With GGA-PBEsol, we obtain for RbIBr6 (P-1) an effective mass of electrons of 0.73 m₀.
With GGA-PBEsol, we obtain for PdO2F (C2221) an E_f of -0.53 eV/atom.
With DFT-LDA, we obtain for Y3Sc3C2 (C2/m) (C2/m atomic arrangement with 50% mixed pairs) a DOS within ~0.2 eV of EF of 1.274 states/eV per atom.
Calculations on BaNa4Y4 (I4/mmm) with HSE06 hybrid DFT yield a DOS within ~0.2 eV of EF of 0.759 states/eV per atom.
Calculations on PuPb (Cmmm) with r2SCAN meta-GGA yield a magnetization M of 2.98 μB per atom.
Calculations on WNi7 (Fm-3m) (+2.4% uniaxial strain along [111]) with LDA (VWN) (remark: doubtful) yield a maximum site-projected spin moment of 0.000 μB.
With WC, we obtain for InAl5P2As4 (Cm) (remark: doubtful: it includes the strain energy of another functional's geometry) an E_f of -0.44 eV/atom.
With r2SCAN meta-GGA, we obtain for Ce2O2Cl5 (Cmmm) (biaxially strained by -2.25% in the (010) plane, cell otherwise fixed) an average nearest-neighbor distance of 2.440 Å, a shortest bond length from Cl to its first coordination sphere of 2.766 Å and a d_max from Cl to its first coordination shell of 3.474 Å.
Calculations on CuInSn (P4mm) (1 GPa) with PET-OMAD-S (machine-learned potential) yield a volume per atom of 20.0 Å3/atom.
With MACE-MPA-0 (machine-learned potential), we obtain for LiNbRhIn (F-43m) (in the LiNbRhAl lattice) a bulk modulus B of 246 GPa.
Calculations on PdCu (R-3m) (3 GPa) with DFT-LDA yield a volume per atom of 12.5 Å3/atom. Measurements on PdCu (Pm-3m) at ambient pressure find a volume of 13.34 Å³/atom (diffraction).
With PET-MAD-S 1.6 (machine-learned potential), we obtain for KSnP (P63mc) (remark: without LO-TO splitting) a highest Γ-point phonon frequency of 305 cm⁻¹.